Calculated properties

Task: estimate the r2SCAN0 result for O<sub>4</sub>Os (C2/c).
Answer: lattice constant a 9.426 Å, lattice constant b 4.486 Å, lattice constant c 8.580 Å and cell angle β 116.46 degrees

Task: estimate the r2SCAN+U+rVV10 result for BiCu3O2(SeO3)2Cl (Pmmn).
Answer: formation energy -1.00 eV per atom

Q: What does CAM-B3LYP give for 3R-AgInO<sub>2</sub> (geometry: r2SCAN)?
A: The calculated band gap is 4.66 eV.
In the lab, it shows an optical gap of 1.9 eV (optical onset).

Q: What does vdW-DF-cx give for B2 BrTl (remark: without LO-TO splitting)?
A: The highest zone-center phonon frequency is 46 cm⁻¹.
When BrTl (Pm-3m) is measured, the zone-centre TO phonon is 43 cm⁻¹ (table mostly at 300 K).

Task: estimate the PBEsol result for AlB2-type B<sub>2</sub>Ta (P6/mmm).
Answer: formation energy -0.72 eV per atom
Experimentally, it has a formation enthalpy of -209.2 kJ/mol (298 K).

Task: estimate the PBE+U result for pyrite-type MnTe<sub>2</sub>.
Answer: formation energy -0.36 eV per atom
In the lab, it shows a formation enthalpy of -125.6 kJ/mol.

Q: What does r2SCAN0 give for åkermanite (Ca<sub>2</sub>MgO<sub>7</sub>Si<sub>2</sub>)?
A: The static dielectric constant is 10.1.
Experiment gives Ca2MgO7Si2 (P-421m) a static permittivity of 7.97 (along c, two-terminal capacitance at 1 MHz).

Task: estimate the RPBE result for α-ILiO<sub>3</sub> (remark: of the electrons alone, at long wavelengths).
Answer: refractive index 1.75 and birefringence 0.150
Experiment gives ILiO3 (P63) a refractive index of 1.86 (single crystal) and a size of the birefringence of 0.15 (α, single crystal, approximate, no - ne).

Task: estimate the BLYP result for Heusler Pd2TiSn (Fm-3m).
Answer: net magnetic moment 0.00 μB per atom

Q: What does B3LYP give for B<sub>2</sub>Mg<sub>3</sub>O<sub>6</sub> (Pnnm)?
A: The calculated band gap is 7.52 eV.

Task: estimate the PBEsol result for vulcanite CuTe (Pmmn).
Answer: formation energy -0.05 eV per atom
In experiments on CuTe (Pmmn), the formation enthalpy is -0.122 eV per atom (give or take 0.016, at 298 K, from the electromotive force of cells).

Task: estimate the optB86b-vdW result for Cr<sub>2</sub>K<sub>3</sub>P<sub>3</sub>S<sub>12</sub> (P2<sub>1</sub>/c) (remark: it relaxed far from the starting structure).
Answer: volume 25.5 Å³ per atom
In the lab, it shows a volume of 25.68 Å³/atom (diffraction).

Task: estimate the r2SCAN result for Cl<sub>4</sub>Cs<sub>2</sub>Hg (Pnma).
Answer: formation energy -1.67 eV per atom

Task: estimate the B3LYP result for AuI<sub>3</sub>Rb (C2/m) (after r2SCAN+rVV10 structural relaxation) (remark: it relaxed far from the starting structure).
Answer: calculated band gap 1.18 eV
In experiments on AuI3Rb (C2/m), the band gap is 1.11 eV (distorted double perovskite, monoclinic, powder absorption spectroscopy).

Task: estimate the B3LYP result for Cs2ZnGe3Se8 (P212121) (remark: it relaxed far from the starting structure).
Answer: calculated band gap 2.73 eV
In the lab, it shows a band gap of 2.31 eV (orthorhombic).

Q: What does HSE06, corrected for spin-orbit coupling give for Th3P4-type Nd<sub>3</sub>Te<sub>4</sub> (remark: 4f levels left out)?
A: The calculated band gap is 0.00 eV.

Q: What does PBE+U give for scheelite-type CaMoO4 (I41/a)?
A: The bulk modulus is 73 GPa.
As measured, it has a bulk modulus of 81 GPa (powellite, single crystal, 298 K, adiabatic).

Q: What does HSE06+D3 give for chalcopyrite CuFeS<sub>2</sub> (remark: D3 may have made this false; in its own antiferromagnetic order)?
A: The net magnetic moment is 0.00 μB per atom.

Task: estimate the LAK result for face-centered cubic Sr.
Answer: isotropic shear modulus 4.68 GPa, isotropic Young's modulus 12.4 GPa, isotropic Poisson's ratio 0.331, elastic constant C11 14.9 GPa, elastic constant C12 10.9 GPa and elastic constant C13 10.9 GPa
As measured, Sr (Fm-3m) has a shear modulus of 6.2 GPa (α (fcc)), a Young's modulus of 15.7 GPa (α (A1), 298 K), a Poisson's ratio of 0.28 (fcc, polycrystal), a C11 of 14.7 GPa (single crystal, 298 K) and a C12 of 9.9 GPa (single crystal, 298 K).

Q: What does MACE-MPA-0 (a learned potential that was trained on PBE), at its own relaxed structure and not DFT's give for Zn2SiO4 (R-3)?
A: The formation energy is -2.00 eV per atom.
Experimentally, it has a formation enthalpy of -1636.7 kJ/mol (298 K).

Task: estimate the HSE06+D3 result for H<sub>2</sub>O<sub>2</sub>Sr (Pnma).
Answer: calculated least direct gap 6.25 eV

Q: What does DD-r2SCANH with spin-orbit coupling give for CsCuZrS3 (Cmcm) (on the r2SCAN structure)?
A: The calculated least direct gap is 1.74 eV.
In the lab, it shows a band gap of 1.42 eV (diffuse reflectance).

Task: estimate the HSE06 result for α-ClCs (Pm-3m).
Answer: elastic constant C33 34.4 GPa, elastic constant C44 5.9 GPa and elastic constant C66 5.9 GPa
When ClCs (Pm-3m) is measured, the C44 is 8 GPa (ClCs type, 298 K).

Task: estimate the DD-RSH-CAM result for orthorhombic CaN<sub>2</sub>Si (geometry: r2SCAN).
Answer: calculated least direct gap 5.46 eV
Experiment gives it an optical gap of 4.16 eV (orthorhombic, powder, diffuse reflection spectrum).

Task: estimate the rVV10 result for sodium bromate (P213, cubic).
Answer: isotropic shear modulus 19.6 GPa, isotropic Young's modulus 49.6 GPa, isotropic Poisson's ratio 0.266, elastic constant C11 66.5 GPa, elastic constant C12 19.7 GPa and elastic constant C13 19.7 GPa
Experimentally, NaBrO3 (P213) has a shear modulus of 16.69 GPa (cubic, single crystal, 300 K, Hill average of single-crystal constants, adiabatic, ultrasonic pulse), a Poisson's ratio of 0.263 (cubic, single crystal, 300 K, Hill average of single-crystal constants, adiabatic, ultrasonic pulse), a C11 of 55.78 GPa (298 K, ultrasonic pulse superposition) and a C12 of 17 GPa (single crystal, 298 K, ultrasonic).

Task: estimate the BEEF-vdW result for alpha-Sn (Fd-3m).
Answer: isotropic shear modulus 19.2 GPa, isotropic Young's modulus 48.1 GPa, isotropic Poisson's ratio 0.254, elastic constant C11 50.6 GPa, elastic constant C12 23.6 GPa and elastic constant C13 23.6 GPa
Measurements on it find a C11 of 69 GPa (gray tin, 300 K) and a C12 of 29 GPa (diamond). Measurements on Sn (I41/amd) find a shear modulus of 18 GPa, a Young's modulus of 49.9 GPa (cast) and a Poisson's ratio of 0.33 (293 K, annealed).

Task: estimate the HSE06 result for BaEu<sub>2</sub>O<sub>5</sub>Zn (Pnma).
Answer: volume 14.4 Å³ per atom
In experiments on it, the volume is 14.48 Å³/atom (diffraction).

Q: What does r2SCAN+D3 give for haydeeite (Cl<sub>2</sub>Cu<sub>3</sub>H<sub>6</sub>MgO<sub>6</sub>)?
A: The lattice constant a is 6.198 Å and the lattice constant c is 5.706 Å.
When Cl2Cu3H6MgO6 (P-3m1) is measured, a = 6.273, c = 5.747 Å (293 K, diffraction).

Task: estimate the BEEF-vdW result for NaO<sub>3</sub>Os (Pnma) (remark: in its own antiferromagnetic order).
Answer: net magnetic moment 0.00 μB per atom

Task: estimate the PBEsol result for Na6Si3OS8 (P21/c).
Answer: calculated least direct gap 3.47 eV

Task: estimate the optB88-vdW result for zircon-type O<sub>4</sub>PYb.
Answer: calculated band gap 0.00 eV

Q: What does revPBE, Reuss's bound, as under hydrostatic pressure give for inyoite (CaB<sub>3</sub>O<sub>3</sub>(OH)<sub>5</sub>·4H<sub>2</sub>O) (remark: it relaxed far from the starting structure)?
A: The bulk modulus is 13 GPa.